Calculated properties

Task: estimate the RPBE result for MgAg2Zn (Fm-3m).
Answer: a-axis lattice constant 6.5889 Å
Experimentally, it has a = 6.452 Å (diffraction).